First-principles data

r2SCAN+D4 gives germanium(IV) sulfide in P4_2/nmc, No. 137 a volume of 22.4 Å³/atom. Experiment gives GeS2 (I-42d) a volume of 22.88 Å³/atom (diffraction).
r2SCAN+D4 predicts that Bi2B3N3Te4 in P321 has a formation energy from the elements of -0.73 eV atom⁻¹.